Calculations on the (11-20) surface of Rh-Co-Pt compound RhCoPt2 (space group #166) (8.1 Å thick film) with HSE06 (remark: doubtful) yield a work function Φ of 4.66 eV. With HSEsol, we obtain for Mg at the Sn position (MgSn) in Ir-Sn compound IrSn2 (space group #225) (1 in every 16 substituted) a D(E) averaged from about 0.4 eV below to about 0.4 eV above E_F of 0.386 states/eV per atom. With PBEsol, we obtain for NaAl2TaO6 (space group R-3) a theoretical bandgap energy of 4.42 eV. Calculations on As substituting for S (site 4 of 4) in Cd4HgS4Se (space group P1) (1 in 16) with LDA yield a theoretical energy gap between occupied and unoccupied states of 0.000 eV. Calculations on a neutral Ba vacancy (site 2 of 2) in Ba3Sn2BiO9 (space group P-3m1) (30-atom cell) with PBEsol (remark: doubtful: the average over energy may be far from the value at the Fermi level itself, and can even change the other way) yield a D(E) averaged from about 0.4 eV below to about 0.4 eV above E_F of 0.305 states/eV per atom. With PBEsol, we obtain for P at the Te position (PTe) (site 1 of 5) in Cd5ZnSeTe5 (space group #8) (1 in every 15 substituted) a substitution energy E_sub of 1.25 eV. With HSE12s, we obtain for the (001) surface of gadolinium cobalt aluminum germanide Gd2CoAl4Ge2 (space group #139) (9.7 Å thick film) a work function Φ of 2.61 eV. Calculations on the (110) surface of strontium lead telluride Sr3PbTe4 (space group #123) (9.8 Å thick film) with r2SCAN+rVV10 yield an E_vac − E_CBM of 3.00 eV. Calculations on the (110) surface of Ba-Pt-Pd compound Ba8Pt3Pd2 (space group #12) (7.6 Å thick film) with r2SCAN (remark: doubtful: the differences between the cells may be largely numerical noise or rounding) yield a work function Φ of 2.24 eV. With PET-MAD-S 1.6 (machine-learned potential), we obtain for Zr3Sc3Sn2 (space group Fmmm) a bulk modulus of 76 GPa. Calculations on the (110) surface of strontium copper germanide SrCuGe (space group #109) (6.1 Å thick film) with vdW-DF3-opt1 yield a work function Φ of 3.57 eV. Experiment gives MgV2O4 (I41/amd) an ordered moment of 0.7 μB (for V, neutron diffraction). With HSEsol, we obtain for the magnesium vanadium oxide MgV2O4 (space group #141) a max. atomic spin moment m_s of 1.792 μ_B. Calculations on Rh at the Zn position (RhZn) in cubic spinel zinc gallate (1 in every 4 substituted) with LDA yield a total magnetic moment per cell of 3 μ_B and a max. atomic spin moment m_s of 2.075 μ_B. Experiment gives undoped MgSiO3 (enstatite, Pbca) a band gap of 8.8 eV (300 K, normal-incidence specular reflectance). With DD-PBE0, we obtain for Br at the O position (BrO) in magnesium metasilicate ilmenite (doped with 4.17% bromine) a theoretical widest gap in the density of states around E_F of 4.352 eV, a theoretical energy gap between occupied and unoccupied states of 3.275 eV, a total magnetic moment per cell of 1 μ_B and a max. atomic spin moment m_s of 0.338 μ_B. With HSE06, we obtain for the (110) surface of cesium sodium titanium chloride Cs2NaTiCl6 (space group #225) (7.3 Å thick film) a theoretical bandgap energy of 2.77 eV. Calculations on Cu at the Pt position (CuPt) in Hf-Pt-Sn compound Hf6PtSn (space group #200) (1 in every 4 substituted) with PBEsol yield a substitution energy E_sub of 2.38 eV.